How well do first-principles methods describe orthorhombic OsB2 (Pmmn)?

Debye temperature. Experiment gives 550 K. Calculations give 593 K with r²SCAN.

Young's modulus. Experiment gives 410 GPa. Calculations give 433 GPa with B3LYP, 425 GPa with optB86b-vdW, 392 GPa with vdW-DF2, 430 GPa with GGA-PBE, 466 GPa with PBE0, 459 GPa with DFT-LDA, 456 GPa with r²SCAN, 435 GPa with rVV10, 473 GPa with HSE, 420 GPa with revPBE, 460 GPa with LAK, 479 GPa with HSEsol, 441 GPa with GGA-PBEsol and 470 GPa with r2SCAN+D3.

Band gap. Experiment gives 0 eV (a metal, no gap). Calculations give 0.00 eV with rev-vdW-DF2, 0.00 eV with TPSS, 0.00 eV with AM05, 0.00 eV with r²SCAN, 0.00 eV with DFT-LDA, 0.00 eV with rSCAN, 0.00 eV with r2SCAN+rVV10, 0.00 eV with rMS-RPBEl, 0.00 eV with HSEsol, 0.00 eV with MS2, 0.00 eV with RPBE, 0.00 eV with HSE, 0.00 eV with GGA-PBEsol and 0.00 eV with GGA-PBE.

Superconducting temperature. Experiment gives 2.1 K (by heat capacity, on a single crystal). Calculations give 1.1 K with anisotropic Eliashberg theory in PBEsol and 1 K with isotropic Eliashberg theory in PBEsol.

Bulk modulus. In the lab it is 365 GPa. Calculations give 276 GPa with PET-OMat, Reuss's bound at 300 K, on a structure that the potential relaxed and DFT didn't, 303 GPa with optB88-vdW, 341 GPa with PBE0, 331 GPa with r2SCAN+D3, 330 GPa with GGA-PBEsol, 342 GPa with DFT-LDA, 315 GPa with optB86b-vdW, 329 GPa with r2SCAN+rVV10, 312 GPa with GGA-PBE, 307 GPa with BEEF-vdW, 318 GPa with vdW-DF3-opt2, 304 GPa with revPBE, 339 GPa with HSE and 324 GPa with r²SCAN.

Volume. Experiment gives 9.14 Å³/atom (diffraction) and 9.18 Å³/atom (diffraction). Calculations give 9.052 Å³/atom with GGA-PBEsol, 9.24 Å³/atom with r2SCAN, at 300 K with vibrations, 9.041 Å³/atom with PET-OMAD-S (machine-learned potential), 9.395 Å³/atom with optPBE-vdW, 9.32 Å³/atom with optB88-vdW, 9.24 Å³/atom with GGA-PBE, 9.033 Å³/atom with HSE, 9.17 Å³/atom with vdW-DF3-opt2, 9.04 Å³/atom with PBE0, 9.01 Å³/atom with MS2, 9.09 Å³/atom with r2SCAN+D4, 9.15 Å³/atom with r²SCAN, 9.26 Å³/atom with LAK and 8.9 Å³/atom with DFT-LDA.

Density. In the lab it is 12.83 g/cm³ (orthorhombic, theoretical density from lattice). Calculations give 12.65 g/cm³ with GGA-PBE, 12.89 g/cm³ with GGA-PBEsol, 12.81 g/cm³ with r²SCAN and 12.88 g/cm³ with r2SCAN+rVV10.